Calculated properties

r²SCAN, with a whole hole gives Hf5MoN6 (space group C2/m) (element: N, hole: whole) a position of the first maximum in the first derivative of the full-core-hole N K-edge XAS spectrum of 398.0 eV, a photon energy of the first N K-edge NEXAFS peak (FCH) of 399.8 eV, a X-ray absorption cross section at the first maximum of the nitrogen K edge in the full-core-hole approximation of 1.490 Mb and a position of the most intense feature in the nitrogen K-edge spectrum calculated with a full 1s hole of 399.8 eV.
r2SCAN meta-GGA gives Y2ZnAl3 (space group R-3m) a mean atomic volume of 19.8 Å3/atom.
r2SCAN meta-GGA predicts that monoclinic MoCo23Rh24As24 (space group Pm, no. 6) has a heat of formation of -0.24 eV per atom.
r2SCAN meta-GGA gives tetragonal ordered Zr0.2Ti0.8Be (space group P4/mmm, no. 123) a mean atomic volume of 13.2 Å3/atom.
r²SCAN+rVV10 predicts that the (10-1) face of monoclinic Cs2WO4 (space group C2/m, no. 12) (remark: perhaps lowered by a distortion) has a surface energy per unit area of 0.33 J m-2.
r²SCAN+rVV10 gives orthorhombic Zr2CoCuGe2 (space group Pmc21, no. 26) a heat of formation of -0.67 eV per atom.
r2SCAN meta-GGA gives ZnGeAsP (space group Cc) (remark: no self-trapped carrier was found) a stabilisation energy of the self-trapped hole relative to the delocalised hole of 0.00 eV.
r2SCAN meta-GGA gives wurtzite-stannite Cu2HgGeS4 (space group Pmn21, no. 31) a mean atomic volume of 19.9 Å3/atom. Measurements on Cu2HgGeS4 (I-42m) find a volume of 19.84 Å³/atom (diffraction).
r2SCAN meta-GGA gives monoclinic V16PSe15 (space group Cm, no. 8) a mean atomic volume of 18.2 Å3/atom.
r2SCAN meta-GGA predicts that PbYCuS3 (space group Pnma) (face: (0 1 3)) has a Wulff-averaged surface energy of 0.441 J m-2, a percentage of total facet area from the dominant form in the equilibrium morphology of 32 %, a Wulff shape flatness of 1.99, a particle elongation (Gibbs–Wulff construction) of 1.01, a particle sphericity from the Wulff construction of 0.84 and a formation energy E_f of 5 nm NPs of -1.222 eV per atom.
r2SCAN meta-GGA predicts that orthorhombic LaPt2Al (space group Pnma, no. 62) has a mean atomic volume of 19.9 Å3/atom.
r²SCAN+rVV10 gives CsCl-type TiBe a calculated density of 3.78 g/cm^3, an energy above the convex hull of competing phases of 26 meV atom⁻¹, a cohesive energy (E_coh) of 4.56 eV per atom and a total density of states (TDOS) at E_F of 0.24 per eV per atom.